{"compound": "tetragonal NbB (niobium monoboride)", "space_group": "I4_1/amd, #141", "method": "r²SCAN", "V/N [A^3/atom]": 11.4, "lab value": "NbB (Cmcm): volume = 11.39 Å³/atom (diffraction)"}
{"compound": "monoclinic B4C (boron carbide)", "space_group": "Cm, #8", "method": "diffusion Monte Carlo on cohesion (with LDA's fixed nodes)", "cohesive energy E_coh from diffusion quantum Monte Carlo [eV/atom]": 6.48, "lab value": "B4C (R-3m): cohesive energy = 3020 kJ/mol"}
{"compound": "LiZrON", "space_group": "Pmmn", "method": "r2SCAN+rVV10", "magnetic moment per atom [μ_B/atom]": 0.00}
{"compound": "orthorhombic ReHfBa2N5", "space_group": "Cmcm, #63", "method": "r²SCAN", "V/N [A^3/atom]": 16.7}
{"compound": "orthorhombic Bi4SnCa4", "space_group": "P2_12_12_1, #19", "method": "r²SCAN", "theoretical smallest direct band-gap energy Eg,dir [eV]": 0.72}
{"compound": "monoclinic Au5Pt4P", "space_group": "C2/m, #12", "method": "r²SCAN", "V/N [A^3/atom]": 16.5}
{"compound": "monoclinic InAg2I5", "space_group": "C2, #5", "method": "r²SCAN", "ΔHf [eV/atom]": -0.46}
{"compound": "triclinic Ag2CuO4Se", "space_group": "P-1, #2", "method": "r2SCAN+rVV10", "D_calc [g/cm³]": 6.61, "energy relative to competing phases [meV atom⁻¹]": 43, "cohesive energy [eV/atom]": 3.67}
{"compound": "rutile GeO2", "space_group": "P42/mnm", "method": "G0W0@r2SCAN", "theoretical Eg,dir − Eg (G0W0, no excitonic effects) [eV]": 0.00}
{"compound": "tetragonal VO2 (vanadium dioxide)", "space_group": "P4/mnc, #128", "method": "r2SCAN+U", "ΔHf [eV/atom]": -2.44, "lab value": "V2O4 (P21/c): formation enthalpy = -342 kcal/mol (298 K)"}
{"compound": "orthorhombic SnCu2PS4F", "space_group": "P2_12_12_1, #19", "method": "r2SCAN+rVV10", "V/N [A^3/atom]": 18.7}
{"compound": "trigonal Gd3Ga5O12 (gadolinium gallium garnet)", "space_group": "P-3m1, #164", "method": "r²SCAN", "modulus of rigidity (G) [GPa]": 65, "Young modulus [GPa]": 175, "lab value": "Gd3Ga5O12 (garnet, Ia-3d): shear modulus = 88 GPa (single crystal, average from measured elastic constants, Brillouin scattering), Young's modulus = 225 GPa (single crystal, average from measured elastic constants, Brillouin scattering)"}
{"compound": "monoclinic ZrNi3O5", "space_group": "Cm, #8", "method": "r2SCAN+U", "highest magnetic moment on any atom [μB]": 1.66, "saturation magnetization [T]": 0.00, "energetic preference for ferromagnetism over the lowest-lying alternative ordering [meV per magnetic atom]": -60}
{"compound": "Ti4CrAl3", "space_group": "P4/mmm", "method": "r²SCAN", "highest magnetic moment on any atom [μB]": 3.22, "saturation magnetization [T]": 0.00, "magnitude of the spin polarization at the Fermi level [%]": 0.00, "energetic preference for ferromagnetism over the lowest-lying alternative ordering [meV per magnetic atom]": -4}
{"compound": "Ba2Sc2Te5", "space_group": "C2/m", "method": "r²SCAN", "ΔHf [eV/atom]": -1.69}
{"compound": "Sr2Fe2As3P", "space_group": "Pm", "method": "r²SCAN", "D_calc [g/cm³]": 5.21, "energy relative to competing phases [meV atom⁻¹]": 33, "cohesive energy [eV/atom]": 3.90, "electronic DOS g(EF) [per eV per atom]": 0.02}
{"compound": "tetragonal SnFeSe3", "space_group": "I-4m2, #119", "method": "r2SCAN+rVV10", "magnetic moment per atom [μ_B/atom]": 0.00}
{"compound": "Hf2Si3Bi2", "space_group": "I4/mmm", "method": "r2SCAN+rVV10", "V/N [A^3/atom]": 20.6}
{"compound": "Bi2PdHfSe6", "space_group": "P21/m", "method": "r2SCAN+rVV10", "D_calc [g/cm³]": 7.69, "energy relative to competing phases [meV atom⁻¹]": 55, "cohesive energy [eV/atom]": 3.95}
{"compound": "(111)-oriented MnP-type nickel monosilicide surface", "system": "nonmagnetic calculation", "method": "r²SCAN", "work function [eV]": 4.73, "lab value": "NiSi (Pnma): work function = 4.82 eV"}
{"compound": "triclinic Ti3S4F", "space_group": "P1, #1", "method": "r2SCAN+rVV10", "ΔHf [eV/atom]": -1.95}
{"compound": "Zr2O3(CO3)", "space_group": "C2/m", "method": "r2SCAN+rVV10", "theoretical smallest direct band-gap energy Eg,dir [eV]": 4.24}
{"compound": "orthorhombic BiCdAs", "space_group": "I2_12_12_1, #24", "method": "HSE", "theoretical energy band gap [eV]": 0.00}
{"compound": "rhombohedral TcMo2Ba4O12", "space_group": "R-3m, #166", "method": "r2SCAN+U", "bulk modulus [GPa]": 102}